Simulation summary

Calculations on a freestanding sheet of carbon (+1.6% biaxial strain in its plane) with SCAN (remark: without LO-TO splitting) yield a maximum zone-center phonon frequency (no LO-TO splitting) of 1495 cm⁻¹. Calculations on Sn2Ge5C (P3m1) with PBEsol yield a formation enthalpy of 0.48 eV atom⁻¹. With r2SCAN, we obtain for TaV2CN2 (Amm2) (-1.6% biaxial strain in the (001) plane) a calculated bandgap energy of 0.00 eV. Calculations on zinc monoselenide with PBE+D3(BJ) yield a ρ_calc of 5.290 g/cm^3, a mean nearest-neighbor separation of 2.450 Å, a unit-cell parameter a of 5.659 Å and a minimum nearest-neighbour distance for Zn of 2.450 Å. Measurements on it find a density of 5.263 g/cm³ (stilleite, cubic, 298 K, X-ray cell volume) and a = 5.666 Å (zincblende (B3)). Calculations on In2AlGaAs4 (P3m1, #156) (at 3 GPa) with HSE06 yield a calculated bandgap energy of 1.05 eV. With PET-MAD-S 1.6 (machine-learned potential), we obtain for Zn2AsBr (P3m1) (+1.5% biaxial strain in the (11-20) plane) a mean atomic volume of 26.2 Å^3/atom. Calculations on Sr2TiSnO6 (Fm-3m, #225) with WC yield a mean atomic volume of 12.6 Å^3/atom. Calculations on B2 caesium bromide with GW (G0W0 from PBE) yield a calculated min. direct gap of 6.502 eV. Experimentally, it has a band gap of 7.3 eV. Calculations on ordered Sn0.125Ge0.125Si0.75 (R3m, #160) with SevenNet-0 (machine-learned potential) yield a softest optical mode frequency at q = 0 (negative if unstable) of 107.8 cm⁻¹. Calculations on a freestanding sheet of vanadium(IV) sulfide (+1.5% uniaxial strain in its plane, at right angles to a shortest lattice vector) with revPBE (remark: without LO-TO splitting) yield a maximum zone-center phonon frequency (no LO-TO splitting) of 410 cm⁻¹. Calculations on Ca2VTaO6 (P21/m, #11) with PBE+U yield a net magnetization of 0.00 μB per atom. With PBEsol, we obtain for MgHgZnTe3 (Imm2) a unit-cell parameter a of 4.463 Å, a b-axis length of 4.481 Å, a length of lattice vector c of 19.07 Å, a ρ_calc of 5.862 g/cm^3, a mean nearest-neighbor separation of 2.716 Å and a minimum first-shell coordination distance d_min of Zn of 2.650 Å. Calculations on YPb3 (Pm-3m, #221) with PBEsol yield a ρ_calc of 10.69 g/cm^3, a mean nearest-neighbor separation of 3.392 Å, a unit-cell parameter a of 4.797 Å and a mean distance between the yttrium site and the 12 closest atoms of 3.392 Å. As measured, YPb3 (Pm-3m) has a = 4.823 Å (diffraction). With LDA, we obtain for CaZn2 (Imma, #74) (at 1 GPa) a mean atomic volume of 18.6 Å^3/atom. Calculations on LiRh3 (Imm2, #44) (+1.6% biaxial strain in the (100) plane, other dimensions held) with PBE yield a mean nearest-neighbor separation of 2.631 Å, a minimum first-shell coordination distance d_min of Rh of 2.616 Å and a distance from Rh to its farthest first-shell neighbor of 2.771 Å. Calculations on MgZn2SSe2 (P3m1, #156) with PBE0 yield a calculated min. direct gap of 3.456 eV.